r²SCAN+rVV10 run on Li3Ga2 [R-3m] finished: ΔEf = -0.35 eV atom⁻¹
r2SCAN run on rock-salt scandium monocarbide [Fm3̄m] finished: ΔEf = -0.25 eV atom⁻¹
r²SCAN+rVV10 run on monazite-type lanthanum chromate(V) finished: ΔEf = -2.88 eV atom⁻¹
r²SCAN+rVV10 run on PdB₁₂S₁₁O₅₄ [P1] finished: ΔEf = -1.68 eV atom⁻¹
r²SCAN+rVV10 run on CrB-type ScGa, nonmagnetic calculation finished: ΔEf = -0.69 eV atom⁻¹
r2SCAN run on Be₂Ge₂AsP₃ [C2] finished: ΔEf = -0.31 eV atom⁻¹
r²SCAN+rVV10 run on MgCdPo₂ [R3m] finished: ΔEf = -0.51 eV atom⁻¹
r²SCAN+rVV10 run on Na₃AlAs₂ [Ibam] finished: ΔEf = -0.65 eV atom⁻¹
r2SCAN run on FeSi-type PtAl finished: ΔEf = -1.11 eV atom⁻¹ [observed: formation enthalpy -199.9 kJ/mol (quoted from the de Boer and Pretorius compilations)]
r2SCAN run on YPt₅As [P4/mmm] finished: ΔEf = -0.78 eV atom⁻¹
r2SCAN run on Lu₂Ni₂GaGe₃ [Immm] finished: ΔEf = -0.69 eV atom⁻¹
r²SCAN+rVV10 run on AuAsI [P1̄] finished: ΔEf = -0.06 eV atom⁻¹